Calculated properties

crystal; space group; functional; remark; ΔE_f [eV per atom]; lab value
VW3; Cmmm; PBEsol; -; -0.06; -
sodium niobium oxide; R3m; SCAN; doubtful: it includes the strain energy of another functional's geometry; -2.80; NaNbO3 (orthorhombic perovskite, Pbcm): formation enthalpy = -1299 kJ/mol (powder, 298 K, oxide melt solution calorimetry with thermochemical cycle)